DFT results

| Formula | Space group | Case | Theory | Remark | Result | experiment |
|---|---|---|---|---|---|---|
| InAlAsP | Pmm2 | neutral In vacancy, 32-atom cell | r²SCAN | doubtful: the moment doesn't fit the electron count, so bands are partly filled on this k-mesh | net spin magnetic moment per cell 0.788 μ_B; highest spin moment of any atom 0.152 μ_B | - |
| ordered Hf0.5Ti0.5O2 | P21212, #18 | V_{O} (q = 0) (next to 1 Hf and 2 Ti), 24-atom cell | PBE+U | - | calculated largest energy gap near the Fermi level 2.609 eV; calculated electronic gap between occupied and empty levels 0.458 eV | Hf0.5Ti0.5O2 (orthorhombic, Pbcn): optical gap = 3.42 eV (film, annealed, indirect allowed transition, XPS Hf:Ti 0.38:0.62, optical absorption) |
| SnGeTe2 | P4/mmm | (110) surface, 6.1 Å film | MACE-MPA-0 (machine-learned potential) | - | surface formation energy 0.09 J/m² | - |
| PtSSe | P-3m1, #164 | 2D sheet, 3 layers | PBE+D3(BJ) | doubtful | ionization potential 5.37 eV | - |
| rock-salt lithium hydride | - | V_{Li} (q = 0), 54-atom cell, Li-rich | PET-OMat-S (machine-learned potential) | - | defect formation energy 1.97 eV | - |
| Ge5Si2C | P3m1 | neutral Ge vacancy (site 3 of 5), 32-atom cell, from the pure elements | rev-vdW-DF2 | - | defect formation energy 2.38 eV | - |
| In2GaPAs2 (11-20) | P3m1, #156 | 4.2 Å film | GGA-PBE | - | surface formation energy 0.40 J/m² | - |
| Ca3Hg2 | - | (100) film, about 8 Å thick, with Tl for the outermost Hg | GGA-PBE | - | mean density of states in a window of roughly ±0.2 eV centred on EF 0.987 states/eV per atom | - |
| Pb5SSe2Te2 (11-20) | R3m, #160 | 6.6 Å film | PW91 | - | conduction band minimum below the vacuum level 3.90 eV | - |
| ordered Mg0.75Cd0.25 (111) | Pm-3m, #221 | 10.0 Å film | SevenNet-0 (machine-learned potential) | - | surface formation energy 0.48 J/m² | - |
| Mn4CoIr3Si4 | Pm | - | r²SCAN+rVV10 | - | magnetic moment per atom 1.23 Bohr magnetons per atom | - |
| potassium niobate (KNbO3) | Pm-3m, #221 | - | GGA-PBE | - | mean clamped-ion dielectric constant 6.498; direction-averaged n(0) 2.549; linear birefringence (e-ray index minus o-ray index) 0.000 | electronic permittivity = 4.69; KNbO3 (Amm2): refractive index = 2.3; KNbO3 (orthorhombic, Amm2): size of the birefringence = 0.1323 (single crystal, at 1064 nm) |